Sn$_{5}$C$_{4}$O in R-3m by hybrid DFT (HSE06) -> cell volume per atom 13.8 Å3/atom
scheelite-type KTcO$_{4}$, +1.6% equibiaxial strain in (001) by DFT (PBEsol) -> cell volume per atom 17.1 Å3/atom; vs observed: unstrained KTcO4 (I41/a): volume = 16.99 Å³/atom (diffraction)
Ca$_{2}$Au$_{4}$GaGe$_{3}$ in P-4m2 by PET-OMat-S (machine-learned potential) -> cell volume per atom 21.1 Å3/atom
beta-GaS in P6$_{3}$/mmc, +0.75% [11-20] uniaxial strain by CHGNet 0.3.0+D3(BJ) (machine-learned potential) -> cell volume per atom 20.7 Å3/atom; vs observed: unstrained GaS (P63/mmc): volume = 21.57 Å³/atom (diffraction)
Cd$_{5}$Pb$_{3}$S$_{7}$Te in Cm by DFT (PBEsol) -> cell volume per atom 27.2 Å3/atom
AuPS2 in Pm by r²SCAN+D3(BJ) -> cell volume per atom 21.8 Å3/atom
TiAu$_{4}$ in I4/m, +2% equibiaxial strain in (001) by DFT (PBEsol) -> cell volume per atom 16.7 Å3/atom
MoNi$_{7}$ in P-6m2, +0.5% equibiaxial strain in (0001) by DFT (r2SCAN) -> cell volume per atom 11.1 Å3/atom
B8 AlAs, +2% equibiaxial strain in (0001) by DFT (PBEsol) -> cell volume per atom 18.5 Å3/atom; vs observed: unstrained AlAs (F-43m): volume = 22.67 Å³/atom (diffraction)
BaSnZrTiO6 in P4mm, -2.25% biaxial strain in the (001) plane by MACE-MPA-0 (machine-learned potential) -> cell volume per atom 14.6 Å3/atom
Mn$_{4}$N in Pm-3m, +1.6% [111] uniaxial strain by DFT (r2SCAN) (remark: doubtful) -> cell volume per atom 12.7 Å3/atom; vs observed: unstrained Mn4N (Pm-3m): volume = 11.57 Å³/atom (diffraction)
CoAu$_{2}$SnIn in P3m1, nonmagnetic calculation by DFT (PBEsol) -> cell volume per atom 18.7 Å3/atom